With mTASK, we obtain for CuF3 (C2/m) (-2.4% biaxial strain in the (001) plane, other dimensions held) a total magnetic moment per atom of 0.5 Bohr magnetons per atom.

With GW (G₀W₀@PBEsol), we obtain for ordered TiS1.5Se0.5 (C2/m, #12) (on the lattice of Zr2S3Se) a calculated smallest valence-to-conduction band gap at the same k-point of 1.401 eV.

Calculations on InMnGaF6 (indium manganese gallium fluoride) (P312, #149) (-1.5% biaxial strain in the (0001) plane) with GGA-PBEsol yield a total magnetic moment per atom of 0.6 Bohr magnetons per atom.

With GGA-PBEsol, we obtain for WNb4 intermetallic (P-1, #2) a D(E) averaged from about 0.4 eV below to about 0.4 eV above EF of 1.151 states/eV per atom.

With r²SCAN, we obtain for CaLiSn (I4/mmm) (on the lattice of CaLiBi) a mean nearest-neighbor separation of 3.055 Å and an average distance from the Sn site to its 9 nearest neighbors of 3.173 Å.

Calculations on Pd2AgAu intermetallic (P2/m, #10) with HSE06 yield a calculated band gap of 0.0 eV.

In experiments on CaO (Fm-3m), the highest zone-centre phonon is 295 cm⁻¹ (infrared dielectric response). Calculations on rock-salt CaO (Fm-3m) with GGA-PBEsol (remark: without LO-TO splitting) yield a highest phonon wavenumber at q = 0 (without LO–TO splitting) of 277 cm^-1.

Calculations on Cu4Zn2Si2Se5S3 (P1) (+6.75% shear strain between [001] and [100]) with GGA-PBEsol (remark: without LO-TO splitting) yield a highest phonon wavenumber at q = 0 (without LO–TO splitting) of 469 cm^-1.

Calculations on ordered Hf0.5Ti0.5Se1.25S0.75 (P1, #1) with r²SCAN+rVV10 yield a highest phonon frequency at q = 0 for the cell used in the calculation of 329.5 cm^-1 and a ΔE_mix vs. C2/c HfTiS4 and C2/c HfTiSe4 of 3.645 meV per atom.

With PET-MAD-S 1.6 (machine-learned potential), we obtain for ScMgPd6 intermetallic (P4/mmm, #123) a formation energy per atom of -0.7 eV atom⁻¹.

Calculations on Au5Ag (Cmmm) (+1% uniaxial strain along [010]) with r²SCAN yield a D(E) averaged from about 0.2 eV below to about 0.2 eV above EF of 0.263 states/eV per atom, a strain-induced change in total energy of 0.232 meV per atom and a σ (uniaxial, tension positive) of 0.530 GPa.

With PET-MAD-S 1.6 (machine-learned potential), we obtain for ordered Na0.5Li0.5NbO2 (P-3m1, #164) (1 + 1 superlattice) a shear modulus (VRH average) of 93.23 GPa, a Hill-averaged Young's modulus of 227.6 GPa, a highest phonon frequency at q = 0 for the cell used in the calculation of 651.9 cm^-1, a ν (Hill average) of 0.221, a longitudinal wave velocity of the polycrystalline aggregate of 6.776 km s⁻¹ and a vt (polycrystal) of 4.056 km s⁻¹.